Simulation summary

Formula  Space group  Case  measured  Theory  Remark  Result
TiMnRhSi  F-43m  -  -  optB88-vdW  -  B_0 221 GPa
tetragonal B7NP6  I-4m2  -2.4% uniaxial strain along [001]  -  HSE06 hybrid DFT  -  calculated direct gap E_g,dir 1.190 eV; E(ε) − E(0) 7.089 meV/atom; uniaxial stress (+ tensile, − compressive) -8.671 GPa
D022 titanium trialuminide  -  -  formation enthalpy -147.7 kJ/mol, or -0.3827 eV/atom (298 K, direct reaction calorimetry)  MACE-MPA-0 (machine-learned potential)  -  formation enthalpy -0.41 eV per atom
rhombohedral LiCo2IO6  R3  -  -  DFT (PBEsol)  -  Voigt–Reuss–Hill shear modulus 78.91 GPa; polycrystalline Young's modulus (Hill) 201.3 GPa; single-crystal elastic constant C11 290.1 GPa; single-crystal elastic constant C12 142.6 GPa; single-crystal elastic constant C13 87.32 GPa
trigonal In4Al2AsSb5  P3m1  +2% biaxial strain in the (0001) plane  -  PET-OMat-S (machine-learned potential)  -  volume per atom 34.2 Å³/atom
orthorhombic HfTa3Si2  Fmm2  -  -  BEEF-vdW  -  volume per atom 16.7 Å³/atom
tetragonal Ca3SnTe4  I-42m  -  -  DFT-LDA  -  formation enthalpy -1.01 eV per atom
InGa2AlAs4  Pmm2  -0.8% biaxial strain in the (001) plane  -  PET-OMAD-S (machine-learned potential)  -  volume per atom 23.9 Å³/atom
tetragonal HfRuTiSi2  I-4m2  on the lattice of HfRuNiSi2  -  r2SCAN meta-GGA  -  N(E) within ~0.2 eV of E_F 0.495 states/eV per atom
hexagonal FeGe  P6/mmm  -  FeGe (P213): volume 12.89 Å³/atom (diffraction)  vdW-DF-cx  -  volume per atom 14.2 Å³/atom
orthorhombic In3AlP3Sb  Pmm2  +1% biaxial strain in the (100) plane  -  PET-OMat-S+D3(BJ) (machine-learned potential)  without LO-TO splitting  highest phonon wavenumber at q = 0 (without LO–TO splitting) 389 1/cm
Zn2As2O7  C2/c  -  -  SevenNet-0 (machine-learned potential)  -  volume per atom 13.3 Å³/atom
rhombohedral ZnHg3Te4  R3m  -  -  optB88-vdW  -  formation enthalpy -0.16 eV per atom
Mo2Ru4AgAl  R-3m  -3.6% uniaxial strain along [0001]  -  r2SCAN meta-GGA  -  volume per atom 14.2 Å³/atom
LiInO2  P3m1  -  -  PET-OMAD-S (machine-learned potential)  -  single-crystal elastic constant C44 17.91 GPa; Hill-averaged Poisson ratio 0.329; longitudinal sound speed in the polycrystalline material 5.337 km/s; transverse acoustic velocity v_T in polycrystalline form 2.695 km/s; Debye temperature from elastic constants 395.5 K
Mg2PbGeAs4  I-4  -  -  WC  -  Voigt–Reuss–Hill shear modulus 20.87 GPa; polycrystalline Young's modulus (Hill) 55.04 GPa; single-crystal elastic constant C11 70.20 GPa; single-crystal elastic constant C12 40.51 GPa; single-crystal elastic constant C13 42.06 GPa
monoclinic Mg2ZnHg3Se3Te3  Cm  -  -  HISS  -  volume per atom 29.9 Å³/atom
PbSnSSe  R3m  +0.8% biaxial strain in the (0001) plane  -  r2SCAN meta-GGA  doubtful: the gap is so narrow that the bands may be crossed or inverted  calculated direct gap E_g,dir 0.134 eV
orthorhombic YHfZr2  Cmmm  -  -  OFR2  doubtful: it includes the strain energy of another functional's geometry  formation enthalpy 0.15 eV per atom
tetragonal CaTiPt2In  I-4m2  -  -  DFT (PBEsol)  without LO-TO splitting  highest phonon wavenumber at q = 0 (without LO–TO splitting) 234 1/cm
triclinic Si3GeS4Se4  P1  -  -  HSE06+D3(BJ)  -  volume per atom 24.0 Å³/atom
PbTe2  I4/mcm  +6.75% shear strain between [110] and [001]  -  r2SCAN meta-GGA  -  average nearest-neighbor distance 2.950 angstrom; shortest bond length from Pb to its first coordination sphere 3.298 angstrom; longest center-to-vertex distance in the Pb coordination polyhedron 3.516 angstrom
Ti2Si3  Fdd2  -  -  r2SCAN meta-GGA  -  N(E) within ~0.2 eV of E_F 0.555 states/eV per atom
cubic BNbO4  F-43m  -  -  AM05  without LO-TO splitting  highest phonon wavenumber at q = 0 (without LO–TO splitting) 1116 1/cm
orthorhombic Fr2Mn2Br5Cl  Amm2  -  -  r2SCAN+rVV10  not the ground state  volume per atom 32.1 Å³/atom
MgNbVO2F8  Cm  +1.2% uniaxial strain along [100]  -  DD-PBE0  -  calculated band gap 7.63 eV
orthorhombic NiCuAl  Cmcm  +2.4% biaxial strain in the (010) plane  -  DFT-LDA  -  softest optical mode frequency at q = 0 (negative if unstable) 71.88 1/cm
rhombohedral Ti4S7Te  R3m  -  -  HSE06 hybrid DFT  -  B_0 48 GPa
tetragonal V2W2CN  I-4m2  on the lattice of Ti2W2CN  -  HSE06 hybrid DFT  -  calculated band gap 0.00 eV
orthorhombic InAlAsSb  P2221  -  -  MACE-MPA-0 (machine-learned potential)  -  volume per atom 29.5 Å³/atom
cubic ScZrRh2  Fm-3m  -  -  SevenNet-l3i5 (machine-learned potential)  -  Voigt–Reuss–Hill shear modulus 14.65 GPa; polycrystalline Young's modulus (Hill) 42.60 GPa; single-crystal elastic constant C11 158.5 GPa; single-crystal elastic constant C12 152.8 GPa; single-crystal elastic constant C44 36.37 GPa; Hill-averaged Poisson ratio 0.454
tetragonal Ag2CdVTe4  I-42m  -1% uniaxial strain along [001]  -  DFT-LDA  -  magnetic moment 0.13 μB per atom